Computed values

## GaAlAs2 in Cm, neutral Al vacancy (site 1 of 3), 36-atom cell
r²SCAN results
mean outward shift of the defect site's first shell of neighbours: -0.106 Å
largest shift of a host atom: 0.125 Å

## bct indium metal(110), thickness t = 13.5 Å
PBEsol results
density of states within about 0.2 eV of the Fermi level: 0.506 states/eV per atom

## Zn4TeSe3 in P-43m
LDA results
hole mass (harmonic mean over directions): 0.184 m_e

## ScGaAl₂N₄ in Pm, Nᵢ⁰, 32-atom host supercell, chemical potentials taken from the elemental phases
r2SCAN+D3(BJ)-ATM results
remark: doubtful: it includes the strain energy of another functional's geometry
defect formation energy: 2.97 eV

## cubic indium mononitride(110), thickness t = 16.1 Å
TPSS results
electron affinity: 4.77 eV
experimental value: InN (P63mc): electron affinity 5.7 eV

## HfTiO4 in C2/m, (110) surface, 7.2 Å film
PBEsol results
theoretical smallest direct gap: 3.546 eV

## Zn7CdS2Se2Te4 in Pm
HSE03 results
remark: doubtful: it includes the strain energy of another functional's geometry
energy of mixing from Cd4SSeTe2 and Zn4SSeTe2 in the R3m structure: 7.202 meV/atom

## InGaAsSb in R3m, under +1.5% of biaxial strain in the (0001) plane (on the ordered crystal's own axes)
revTPSS results
density of states within about 0.4 eV of the Fermi level: 0.101 states/eV per atom

## w-BN in P63mc, (11-20) surface, 5.1 Å film
PBE results
remark: doubtful: it includes the strain energy of another functional's geometry
surface energy: 2.36 J/m²

## InAl₅N₆ in P3m1
HSE06 results
theoretical widest gap near the Fermi level: 2.632 eV
theoretical gap between filled and empty levels: 2.632 eV

## MgCd3S4 in Amm2, In substituting for Cd (site 2 of 2), 8.33% In
PBE results
lattice constant a: 4.177 Å
lattice constant b: 8.331 Å
lattice constant c: 11.77 Å
mean distance from the doped site to its 4 nearest neighbours: 2.577 Å
change in volume per atom: 1.179 %

## MgAlB₄(100) in Immm, thickness t = 9.1 Å
LDA results
density of states within about 0.2 eV of the Fermi level: 0.188 states/eV per atom

## Pb₂TeS(110) in P4/mmm, thickness t = 9.4 Å
LDA results
electron affinity: 4.39 eV

## ScAlGa₂N₄ in R3m, V_N⁰ (next to 6 Ga), biaxially strained by +0.8% in the (0001) plane, cell of 32 atoms
PBE results
mean outward shift of the defect site's first shell of neighbours: 0.015 Å
largest shift of a host atom: 0.240 Å

## Li₂Fe₂PAs in P4mm
PBEsol results
lattice constant a: 3.693 Å
lattice constant c: 5.945 Å

## RhO2 in P42/mnm, (110) surface, 9.5 Å film
PBEsol results
density of states within about 0.2 eV of the Fermi level: 0.781 states/eV per atom

## WCrSi4 in C2/m
PBEsol results
theoretical band gap: 0.00 eV

## MnAlGe, (100) film, about 8 Å thick
RPBE results
density of states within about 0.2 eV of the Fermi level: 0.523 states/eV per atom
spin polarisation near the Fermi level: -8.31 %
largest spin moment on one atom: 3.077 μB

## 2H-aluminium nitride(11-20), thickness t = 9.4 Å
PBE results
theoretical smallest direct gap: 3.116 eV
experimental value: bulk AlN (wurtzite, P63mc): band gap 6.0 eV (300 K)

## SnSi4GeC6 in Cm
SCAN results
remark: doubtful: it includes the strain energy of another functional's geometry
energy of mixing from SnSi5C6 and SnGe5C6 in the Cm structure: 10.91 meV/atom

## SnSSe in Cm, 2D sheet, 1L
PET-OMat-S+D3(BJ) (machine-learned potential) results
cleavage energy: 0.33 J/m²

## anhydrous lithium hydroxide in P4/nmm, 2D sheet, 2L
r2SCAN+D3(BJ) results
height between the outermost atoms: 7.767 Å
mean spacing of the layers: 4.162 Å

## TiSnSe₄ in P-3m1, Ti_Sn⁰, 24-atom host supercell, chemical potentials taken from the elemental phases
SevenNet-l3i5 (machine-learned potential) results
remark: doubtful: it includes the strain energy of another functional's geometry
defect formation energy: -2.73 eV

## AgCd in Pm-3m, Ag_Cd⁰, 32-atom supercell
PBEsol results
mean outward shift of the defect site's first shell of neighbours: -0.018 Å
largest shift of a host atom: 0.018 Å

## ScTiCN in R3m
PET-OMAD-S (machine-learned potential) results
energy of formation: -1.39 eV per atom

## rocksalt indium monophosphide(001), thickness t = 16.4 Å
PBEsol results
mean distance to the nearest neighbour: 2.696 Å
distance between the film's outermost nuclei: 13.80 Å
shortest distance between two atoms: 2.687 Å

## Pt₃NiS₄ in Pmmm
PBE results
remark: doubtful
shear modulus (Hill average): 32.35 GPa
Young's modulus (Hill average): 89.13 GPa
Poisson's ratio (Hill average): 0.378
longitudinal speed of sound in a polycrystal: 4.337 km/s
transverse speed of sound in a polycrystal: 1.923 km/s
elastic Debye temperature: 245.1 K

## Ge9Si11P in Cm, middle pair
PBEsol results
lattice constant a: 6.774 Å
lattice constant b: 11.74 Å
lattice constant c: 22.21 Å
shortest distance between the two P atoms: 3.739 Å

## CaMg₃F₈ in Pm-3m
PBE results
remark: doubtful: the cell and its end members may not have kept one structure
energy of mixing from CaF2 and MgF2 in the Fm-3m structure: 39.08 meV/atom

## Zn2SeTe in R3m, neutral Zn vacancy (next to 3 Se and 1 Te), 28-atom cell, from the pure elements
optB88-vdW results
remark: doubtful: it includes the strain energy of another functional's geometry
defect formation energy: 2.17 eV

## Ca₂PI(11-20) in R-3m, thickness t = 8.6 Å
AM05 results
remark: doubtful: it includes the strain energy of another functional's geometry
surface energy: 0.74 J/m²

## Nowotny–Juza lithium zinc nitride
HSE06@PBE results
theoretical band gap: 1.69 eV
experimental value: band gap 1.91 eV (at an unstated temperature)